Computed values

Measurements on ZnIn2S4 (hexagonal, P63mc) find a band gap of 2.4 eV (powder, UV-vis diffuse reflectance). According to DD-r2SCANH with spin-orbit coupling, zinc indium sulfide (R3m) has a theoretical energy gap of 1.33 eV.
At the DFT-r2SCAN level, the (001) surface of Zr5Ni4Al (P4/m) (no spin) shows a surface energy per unit area of 2.09 J/m^2.
According to DFT-r2SCAN, MnIrO4 (Cmmm) has a total magnetic moment per atom of 0.35 μB per atom.
At the r2SCAN+rVV10 level, Te4O9 (R-3) shows a r2SCAN-BTE κ_l ∥ a at 300 K of 3.39 W/mK, a phonon thermal conductivity along b at 300 K from r²SCAN Boltzmann transport calculations of 3.39 W/mK, a c-axis lattice thermal conductivity at 300 K from the Boltzmann transport equation with r2SCAN of 1.15 W/mK, a Λ_50 at 300 K (phonon BTE, r2SCAN) of 25.5 nm, a Tr(κ_L)/3 of the isotopically pure material at 300 K (BTE, r2SCAN functional) of 2.66 W/mK and a r2SCAN BTE 4ph share of heat-carrying phonon scattering at T = 300 K of 13.0 %.
At the DFT-r2SCAN level, MgTiPt2 (Fm-3m) shows a V/N of 15.6 Å^3/atom.
According to DFT-r2SCAN, TiNb2C2 (C2/c) has a ρ(300 K) of 55.1 micro-ohm cm.
According to r2SCAN+rVV10, the (10-13) surface of Ba3Zn2Ga4 (P-6m2) has a surface energy per unit area of 0.89 J/m^2.
At the DFT-r2SCAN level, Sc2N (Fd-3m) (spin-orbit: if heavy) shows a ρ_ph(300 K) along the best-conducting direction (r2SCAN, SOC-corrected where applicable) of 41.60 micro-ohm cm, a ρ_max/ρ_min over directions (r2SCAN, SOC-corrected where applicable) of 1.00, a phonon-limited electrical resistivity at 77 K from the Ziman formula of 2.69 micro-ohm cm, a temperature coefficient of the phonon-limited resistivity at 300 K (r2SCAN, with any spin-orbit correction) of 0.436 % per K, a τ_Drude (300 K, r2SCAN, SOC-corrected where applicable) of 12.9 fs and an unscreened free-carrier plasma energy (r2SCAN meta-GGA, any SOC correction included) of 3.02 eV.
According to DFT-r2SCAN, Sc2GeO5 (Amm2) has a shear modulus of 68 GPa and a Young's modulus (Y) of 181 GPa.
According to DFT-r2SCAN, NbSb (Cmcm) has a calculated density of 8.65 g/cm³, an energy relative to competing phases of 69 meV per atom, a cohesive energy per atom of 4.77 eV atom⁻¹ and a total DOS at the Fermi energy of 0.44 per eV per atom.
According to DFT-r2SCAN, La2B3C2 (Cmmm) has a calculated density of 5.61 g/cm³, an energy relative to competing phases of 46 meV per atom and a total DOS at the Fermi energy of 0.35 per eV per atom.
According to r2SCAN+DMFT at 600 K with no U on the anions, paramagnetic, at long wavelengths, In3CrO6 (Ia-3) (double counting: following, bands: r2scan, kelvin: 600, wavelength: 633) has a long-wavelength refractive index from DMFT of 2.236.